DFT results

We ran OFR2 on NbS (space group P-6m2) and found that its density of states within about 0.2 eV of the Fermi level is 0.625 states/eV per atom and its mean Fermi velocity is 5.560 10⁵ m/s.
When WMo (space group C2/m) is calculated with DFT-HSE06 (remark: doubtful: it includes the strain energy of another functional's geometry), the energy of formation is 0.0 eV per atom.
When HfTaNbAu (space group F-43m) is calculated with DFT-PBEsol, the energy of formation is -0.1 eV per atom.
When TaMo$_2$SiC$_4$ (space group #156) is calculated with r2SCAN+SOC, the volume is 13 Å³ per atom.
We ran SevenNet-l3i5 (machine-learned potential) on KAlTe$_2$ (space group #15) and found that its energy of formation is -0.8 eV per atom.
Experiment gives VIr3 (Pm-3m) a volume of 13.83 Å³/atom (diffraction). When VIr3 (space group Pm-3m) is calculated with optB88-vdW, the volume is 14 Å³ per atom.
When MgYIr$_4$ (space group #216) is calculated with r2SCAN+rVV10, the calculated band gap is 0.0 eV.
When W$_4$CuGa (space group #97) is calculated with MS2 (remark: doubtful: it includes the strain energy of another functional's geometry), the energy of formation is 0.3 eV per atom.
We ran SevenNet-0 (machine-learned potential) on SrYAgSe3 (space group Cmcm) and found that its energy of formation is -1.5 eV per atom.
When infinite-layer CaFeO$_2$ (space group #123) (at the lattice parameters of CaCuO$_2$) is calculated with r2SCAN+SOC, the net moment is 0.9 μB per atom.
We ran DFT-HSE06 on SrZn$_2$P$_2$ (space group #139) and found that its density is 4.603 g/cm³, its mean distance to the nearest neighbour is 2.638 Å, its lattice constant a is 3.945 Å, its lattice constant c is 13.00 Å and its mean distance from the Zn site to its 4 nearest neighbours is 2.474 Å.
We ran SG4 on LiNbO3-type MgTiO$_3$ (space group #161) and found that its hole mass (harmonic mean over directions) is 1.905 m_e.
We ran SevenNet-0 (machine-learned potential) on TiNbCoSi$_2$ (space group #119) (at 7.5 GPa) and found that its lowest optical phonon at the zone centre (negative if imaginary) is 41.70 cm⁻¹.
When La$_3$CoSb (space group #221) is calculated with r2SCAN-L, the density of states within about 0.2 eV of the Fermi level is 0.964 states/eV per atom.
We ran DFT-PBEsol on AlBP$_2$ (space group #160) and found that its lowest optical phonon at the zone centre (negative if imaginary) is 129.8 cm⁻¹, its mean electronic relative permittivity is 9.943 and its long-wavelength refractive index (mean over directions) is 3.153.
We ran PET-OMat-S (machine-learned potential) on MgZrRuRh (space group P4mm) (remark: without LO-TO splitting) and found that its top optical phonon is 318 cm⁻¹.